- hexagonal Pt₅Al [No. 189]: optB86b-vdW volume 15.2 Å³ per atom
- Ga2Al2Te3SSe2 [P1]: r2SCAN meta-GGA E_form -0.66 eV atom⁻¹
- tetragonal Zn₂PBr [No. 122]: GGA-PBEsol (remark: doubtful) harmonic mean of the directional hole effective masses 0.685 m_e
- tetragonal Mg₆CdO₇ [No. 139]: SevenNet-0 (machine-learned potential) elastic modulus C44 82.56 GPa, ν_VRH 0.282, aggregate compressional wave velocity V_P 7.707 km s⁻¹, aggregate shear-wave velocity V_S 4.244 km s⁻¹, Debye temperature from elastic wave velocities 644.7 K
- hexagonal TaZn₃ [No. 187]: rMS-RPBEl average DOS within approximately ±0.2 eV of the Fermi level 0.511 states/eV per atom, average Fermi velocity 5.375 10⁵ m/s
- rhombohedral strontium carbonate [No. 160]: HSE12s calculated direct band gap 6.899 eV, harmonic mean of the directional hole effective masses 1.827 m_e, Voigt–Reuss–Hill shear modulus 32.88 GPa, Young's modulus (Voigt–Reuss–Hill average) 82.70 GPa, elastic modulus C11 149.8 GPa, elastic modulus C12 46.37 GPa [experimental value: SrCO3 (strontianite (aragonite type), Pnma): shear modulus = 32 GPa (single crystal, 298 K, aggregate from single-crystal stiffnesses, Brillouin spectroscopy)]
- tetragonal Cd₂SSe [No. 141], +1.5% biaxial strain parallel to (001), zero out-of-plane strain: HSE06 hybrid DFT calculated E_g 0.61 eV
- tetragonal LaCd₂SnGe [No. 107]: r2SCAN-L volume 25.4 Å³ per atom
- tetragonal RhAg₄ [No. 87]: HISS calculated E_g 0.00 eV
- HfMnRuRh [F-43m]: SCAN average DOS within approximately ±0.2 eV of the Fermi level 0.711 states/eV per atom, average Fermi velocity 3.160 10⁵ m/s, spin polarisation near the Fermi level 68.70 %, maximum spin magnetic moment on a single atom 3.961 μB
- cubic Cr₂Co [No. 227]: r2SCAN meta-GGA (remark: without LO-TO splitting) highest phonon wavenumber at q = 0 (without LO–TO splitting) 309 cm⁻¹
- trigonal BiTeF [No. 156]: DD-r2SCANH+SOC calculated direct band gap 0.854 eV
- T′-phase lanthanum copper oxide, +1% biaxial strain parallel to (110): GGA-PBEsol average DOS within approximately ±0.2 eV of the Fermi level 0.126 states/eV per atom, E_strained − E_unstrained 2.444 meV/atom, mean in-plane stress (negative in compression) 2.760 GPa
- hexagonal V₂CPb [No. 194]: PET-OMat-S (machine-learned potential) B_0 110 GPa
- trigonal Zr₂SSeTe₂ [No. 156], at a pressure of 1 GPa: r2SCAN+D3(BJ) calculated E_g 0.00 eV
- triclinic VS₂IBr [No. 2]: MACE-MPA-0+D3(BJ) (machine-learned potential) (remark: doubtful: it relaxed to a cell whose proportions differ from the given one's by over 8%) E_form -0.79 eV atom⁻¹
- rhombohedral CaLa₂TiO₆ [No. 148]: LC-ωPBE calculated E_g 10.46 eV
- A15 Mo₃Sn [No. 223]: PBEsol+DMFT maximum dynamically screened moment of a d shell in the paramagnetic state 0.091 μB, largest instantaneous d-shell moment m_inst 1.769 μB, mass enhancement factor 1.120
- zinc-blende ZnS [F-43m], +2% biaxial strain in the (110) plane: DD-PBE0 calculated direct band gap 3.129 eV [experimental value: unstrained ZnS (zincblende, F-43m): band gap = 3.7 eV (300 K)]
- tetragonal ZrMo₅C₆ [No. 123]: WC (remark: doubtful: it includes the strain energy of another functional's geometry) E_form -0.09 eV atom⁻¹
- monoclinic CdAu₂Ag₆Zn₃ [No. 12]: HSE06 hybrid DFT E_form -0.09 eV atom⁻¹
- elpasolite K₂LiAlH₆, +0.8% biaxial strain parallel to (001): HSEsol calculated direct band gap 3.814 eV
- tetragonal SrCdAgSn₂ [No. 119]: PET-OMat-S (machine-learned potential) (remark: without LO-TO splitting) highest phonon wavenumber at q = 0 (without LO–TO splitting) 170 cm⁻¹
- Nb4Ge3Sn [Pm]: HSE06 hybrid DFT softest optical mode frequency at q = 0 (negative if unstable) -86.68 cm⁻¹
- Cs3AgAuCl2Br3 [I4mm]: rMS-RPBEl volume 41.9 Å³ per atom
- orthorhombic SnSiO₄ [No. 65], +2% biaxial strain parallel to (010): rigid-ion Morse (force field) volume 10.4 Å³ per atom
- monoclinic Y₄HfZr₃Sb₄ [No. 12]: GGA-PBEsol B_0 89 GPa
- orthorhombic RbCN [No. 59]: optB88-vdW (remark: without LO-TO splitting) highest phonon wavenumber at q = 0 (without LO–TO splitting) 2081 cm⁻¹
- monoclinic HfPt₂Se₅Te [No. 8]: HSE06+D3(BJ) volume 22.5 Å³ per atom
- Ruddlesden-Popper Sr3Fe2O6 [I4/mmm]: PBEsol+U (remark: not the ground state) maximum spin magnetic moment on a single atom 4.311 μB
- hexagonal GeSi₃ [No. 187], lattice parameters set to SnSi₃ values: HSE06 hybrid DFT (remark: without LO-TO splitting) highest phonon wavenumber at q = 0 (without LO–TO splitting) 451 cm⁻¹ [experimental value: Si0.75Ge0.25 (diamond-type random alloy, Fd-3m): highest zone-centre phonon = 502 cm⁻¹ (film, 300 K, Raman scattering)]
- cubic ScPdPtSn [No. 216]: GGA-PBEsol B_0 153 GPa